Ti₂NbRu₄Al (R-3m), +0.8% (11-20) biaxial strain | DFT (PBE) | lattice constant c: 21.61 Å | density: 8.661 g/cm³ | mean distance to the nearest neighbour: 2.646 Å | shortest distance from Nb to its first shell of neighbours: 2.665 Å | longest distance from Nb to its first shell of neighbours: 2.689 Å | strain normal to the (11-20) plane: -0.659 %
ordered GaP₀.₂₅As₀.₇₅ (Amm2), uniaxial strain ε = +3.6% along [100] | HSE06@PBE | theoretical band gap: 0.81 eV [observed: GaP0.25As0.75 (alloy, F-43m): band gap = 1.72 eV (film, photoluminescence)]
HgZnS2 (P3m1), -3.6% biaxial strain in the (0001) plane | DFT (LDA) | lowest optical phonon at the zone centre (negative if imaginary): 30.26 cm⁻¹
SnPt₂Se₆, 2D form, +0.5% equibiaxial in-plane strain | DFT (PBE) | ionization potential: 5.63 eV
RbLiTa₂O₆ (R32), 5 GPa | DFT (PBEsol) | electron effective mass: 0.46 m_e
rocksalt iron(II) oxide | DFT (PBEsol) | volume: 9.6 Å³/atom [observed: volume = 10.12 Å³/atom (298 K, diffraction)]
LaTaO₄ (lanthanum tantalate) (P2/c), ε = +1% along [001], all other strain components zero | DFT (PBEsol) | theoretical band gap: 3.90 eV
In₃TeSeS, 2D form | DFT (r2SCAN) | lattice constant a: 4.091 Å | lattice constant b: 21.12 Å | mean distance to the nearest neighbour: 2.627 Å | height between the outermost atoms: 5.824 Å
VTiNbO6 (Cm), +1.5% biaxial strain in the (001) plane | DFT (PBE) | largest spin moment on one atom: 1.654 μB | energy relative to the unstrained cell: 4.440 meV/atom | mean in-plane stress, positive in tension: 4.260 GPa
TaSe₂ (tantalum diselenide), 2D form, +1.5% uniaxial strain along the shortest lattice vector, other dimensions fixed | DFT (PBEsol) | density of states within about 0.2 eV of the Fermi level: 0.788 states/eV per atom | energy relative to the unstrained cell: 2.415 meV/atom | uniaxial stress, positive in tension: 1.492 N/m
NaGdO₂ (I4₁/amd) | DFT (PBE) (remark: without LO-TO splitting) | highest zone-center phonon: 392 cm-1
InGaSe2 (P4/mmm) | PET-OMAD-S (machine-learned potential) | formation energy: -0.39 eV/atom
fcc tin | r2SCAN+SOC | density of states within about 0.4 eV of the Fermi level: 0.511 states/eV per atom
Hf₃SnS₃Se₅ (P3m1) | PBE+D3(BJ) | volume: 23.6 Å³/atom
TeSe₃ (P4/mmm), uniaxial strain ε = -0.8% along [001] | DFT (LDA) | mean Fermi velocity: 13.01 10⁵ m/s | energy relative to the unstrained cell: 0.889 meV/atom | uniaxial stress, positive in tension: -1.230 GPa
TiGePTe2, sheet, +1% biaxial strain in its plane | DFT (PBEsol) (remark: without LO-TO splitting) | highest zone-center phonon: 291 cm-1
HgZnSeTe (R3m) | AM05 | volume: 28.7 Å³/atom
Pd₂Ge (P6₃/mmc) | AM05 | volume: 14.6 Å³/atom
AgCuIn4 (I422) | DFT (r2SCAN) | density of states within about 0.2 eV of the Fermi level: 0.371 states/eV per atom
SnPtS2Se2 (Pm), +4.5% biaxial strain in the (001) plane, other dimensions held | PBE+D3(BJ) | mean distance to the nearest neighbour: 2.591 Å | shortest distance from Pt to its first shell of neighbours: 2.487 Å | longest distance from Pt to its first shell of neighbours: 2.544 Å
LiSn₂C₄ (Amm2) | SevenNet-l3i5 (machine-learned potential) (remark: doubtful: it includes the strain energy of another functional's geometry) | formation energy: 0.61 eV/atom
SnSi2CGe2 (P3m1) | r2SCAN+rVV10 | density of states within about 0.2 eV of the Fermi level: 0.243 states/eV per atom
TiN (titanium nitride) (Fm-3m), lattice parameters set to HfN values | PBE+rVV10L | density of states within about 0.2 eV of the Fermi level: 0.565 states/eV per atom | mean Fermi velocity: 5.621 10⁵ m/s
Ca₂ScNbO₆ (P4/mmm) | DFT (PBEsol) | theoretical smallest direct gap: 1.366 eV
HfSe₂ (hafnium diselenide) (P-3m1), 2 GPa | PBE+D3(BJ) | lowest optical phonon at the zone centre (negative if imaginary): 106.9 cm⁻¹
VMoN2 (P-6m2), +0.5% uniaxial strain along [11-20] | MACE-MPA-0 (machine-learned potential) | volume: 9.4 Å³/atom
TiPtSe₂Te₂ (P-3m1), 1 GPa | DFT (PBEsol) | density of states within about 0.2 eV of the Fermi level: 0.645 states/eV per atom | largest spin moment on one atom: 0.000 μB
WAs₂O₇ (P2₁/c), +1.6% (010) biaxial strain | HSE06@PBE | theoretical band gap: 4.10 eV
Au₄Ag₅Sn₃ (P3m1) | DFT (PBEsol) | formation energy: -0.05 eV/atom
Ba₃Ti₂SnO₉ (Pmm2) | MACE-MPA-0 (machine-learned potential) | volume: 13.8 Å³/atom
zincblende copper(I) chloride (F-43m) | DFT (PBE) | elastic constant C44: 15.12 GPa | transverse speed of sound in a polycrystal: 1.592 km/s | elastic Debye temperature: 197.2 K [observed: C44 = 14.5 GPa (sphalerite, 300 K), transverse speed of sound = 1.456 km/s (zincblende, Hill average from single-crystal stiffnesses, ultrasonic pulse), Debye temperature = 240 K (sphalerite, 300 K)]
CuO (cupric oxide), 2D form, uniaxial strain of +2.4% in the sheet plane, transverse to the shortest primitive vector | DFT (LDA) | density of states within about 0.2 eV of the Fermi level: 0.456 states/eV per atom | uniaxial stress, positive in tension: 1.968 N/m